We ran rVV10 on CdI2-type VI2 (P-3m1) (+1.5% uniaxial strain along [1-100]) and found that its maximum local spin moment is 2.779 μ_B, its E_strain is 1.137 meV per atom and its applied uniaxial stress (σ > 0 for tension) is 0.757 GPa.
When magnesium vanadium iodide (MgVI4) (R-3m, No. 166) is calculated with GGA-PBEsol, the maximum local spin moment is 3.268 μ_B.
When CuCrO2 (Cmcm) (-3% uniaxial strain along [100]) is calculated with optB86b-vdW+U+SOC, the maximum local spin moment is 2.835 μ_B and the maximum absolute local orbital moment is 0.032 μ_B. Experiment gives CuCrO2 (R-3m) an ordered moment of 2.8 μB (for Cr, give or take 0.2, the largest moment of an elliptical helix, at 5 K, by neutron diffraction, on a single crystal).
We ran HSE03 on vanadium selenide (VSe2) (P63/mmc, No. 194) (in the unit cell of VS2) and found that its maximum local spin moment is 1.109 μ_B.
When Mg2Sc2MoWO8 (C2/m, No. 12) (ε_[010] = +1.5%, uniaxial) is calculated with GGA-PBEsol (remark: not the ground state; doubtful: two programs disagree under PBEsol), the maximum local spin moment is 0.924 μ_B and the E_strain is 1.644 meV per atom.
When sodium cerium sulfide (NaCeS2) (R-3m, No. 166) (in the unit cell of NaCeSe2) is calculated with DFT-LDA, the maximum local spin moment is 0.875 μ_B.
We ran r2SCAN meta-GGA on cesium erbium sulfide (CsErS2) (R-3m, No. 166) (under biaxial strain of -1.2% in the (0001) plane) and found that its maximum local spin moment is 2.799 μ_B.
We ran SCAN+rVV10 on PrHI2 (P63/mmc, No. 194) and found that its maximum local spin moment is 1.988 μ_B.
When cesium neodymium oxide (CsNdO2) (R-3m, No. 166) (at a pressure of 2 GPa) is calculated with vdW-DF2, the maximum local spin moment is 2.852 μ_B.
When sodium neodymium selenide (NaNdSe2) (R-3m, No. 166) is calculated with GGA-PBEsol, the maximum local spin moment is 2.942 μ_B.
We ran WC on barium lanthanum ruthenium oxide (Ba2LaRuO6) (R-3, No. 148) (ε_[11-20] = +1%, uniaxial) (remark: not the ground state) and found that its maximum local spin moment is 1.859 μ_B. As measured, unstrained Ba2LaRuO6 (P-1) has an ordered moment of 1.96 μB (powder, for Ru, neutron diffraction).
When rubidium chromium bromide (Rb2CrBr4) (I4/mmm, No. 139) is calculated with HSE06 hybrid DFT, the maximum local spin moment is 3.727 μ_B.
We ran DFT-LDA on LaMnBiO6 (P312) (remark: not the ground state) and found that its maximum local spin moment is 2.755 μ_B.
When Hg2MnZnS2Se2 (P1, No. 1) is calculated with PBEsol+U, the maximum local spin moment is 4.491 μ_B.
We ran HSE06 hybrid DFT on YCrO3 (R-3c) (remark: not the ground state) and found that its maximum local spin moment is 2.409 μ_B. In experiments on YCrO3 (orthorhombic perovskite, Pnma), the ordered moment is 3 μB (for Cr, neutron diffraction).
We ran r2SCAN meta-GGA on stannite-type CuMn2InSe4 (-2.25% biaxial strain parallel to (001), zero out-of-plane strain) and found that its maximum local spin moment is 4.287 μ_B, its E_strain is 9.783 meV per atom and its average in-plane stress (tensile positive) is -2.956 GPa.
When Cu2CoSiSe2Te2 (C2, No. 5) is calculated with r2SCAN+rVV10 (remark: not the ground state), the maximum local spin moment is 2.303 μ_B.
When vanadium molybdenum fluoride (VMoF6) (R-3, No. 148) is calculated with HISS, the maximum local spin moment is 2.038 μ_B.
We ran ωB97X on ilmenite-type MnNiO3 (R-3, No. 148) and found that its maximum local spin moment is 2.856 μ_B. When MnNiO3 (R-3) is measured, the ordered moment is 2.2 μB (for Mn, neutron diffraction).
When the Sc-Zr-Co-Zn compound ScZrCoZn (P4mm, No. 99) is calculated with r2SCAN meta-GGA (remark: doubtful: two programs disagree under PBEsol), the maximum local spin moment is 1.481 μ_B.
When nickel chromium fluoride (NiCrF6) (R-3, No. 148) (in the unit cell of NiMoF6) is calculated with GGA-PBEsol, the maximum local spin moment is 1.758 μ_B.
We ran HISS on cadmium manganese sulfide (Cd2MnS3) (P63mc, No. 186) (remark: not the ground state) and found that its maximum local spin moment is 4.569 μ_B.
When manganese titanium fluoride (MnTiF6) (Fm-3m, No. 225) (ε_[111] = +2%, uniaxial) is calculated with GGA-PBEsol, the maximum local spin moment is 4.309 μ_B, the E_strain is 0.804 meV per atom and the applied uniaxial stress (σ > 0 for tension) is 0.854 GPa.
We ran GGA-PBEsol on sodium vanadium iodide (NaVI3) (P63/mmc, No. 194) (remark: not the ground state) and found that its maximum local spin moment is 2.678 μ_B.
We ran MS-PBEl on hafnium vanadium molybdenum oxide (HfV2MoO6) (R3, No. 146) and found that its maximum local spin moment is 2.005 μ_B.
When ZrVO4 (Pc) is calculated with MVS, the maximum local spin moment is 1.002 μ_B.
We ran mBEEF on cadmium rhodium fluoride (CdRhF6) (R-3, No. 148) and found that its maximum local spin moment is 0.747 μ_B.
We ran GGA-PBEsol on magnesium nickel oxide (Mg3NiO4) (Pm-3m, No. 221) and found that its maximum local spin moment is 1.281 μ_B.
When CuBi2MnO6 (C2/m) is calculated with BEEF-vdW (remark: not the ground state), the maximum local spin moment is 2.797 μ_B.
When francium osmium fluoride (FrOsF6) (R-3m, No. 166) (under biaxial strain of +2% in the (10-10) plane) is calculated with r2SCAN+D3(BJ)-ATM, the maximum local spin moment is 1.675 μ_B, the E_strain is 1.457 meV per atom and the average in-plane stress (tensile positive) is 0.574 GPa.
We ran GGA-PBEsol on lithium strontium copper fluoride (LiSrCuF6) (P312, No. 149) (ε_[1-100] = +0.75%, uniaxial) and found that its maximum local spin moment is 1.129 μ_B, its E_strain is 0.122 meV per atom and its applied uniaxial stress (σ > 0 for tension) is 0.397 GPa.
We ran N12-SX on NbMoSeTe3 (P3m1, No. 156) (under biaxial strain of -3% in the (0001) plane) and found that its maximum local spin moment is 0.312 μ_B.